Calculated properties

At the PET-OMat-S (machine-learned potential) level, Ag shows a bulk modulus B of 88 GPa. In experiments on Ag (Fm-3m), the bulk modulus is 103.8 GPa (300 K, adiabatic).
According to PET-OMAD-S (machine-learned potential), cubic BaO3Sn (Pm-3m) (biaxially strained by -2% in the (111) plane) has an average volume per atom of 13.7 A^3/atom. When unstrained BaO3Sn (Pm-3m) is measured, the volume is 13.87 Å³/atom (diffraction).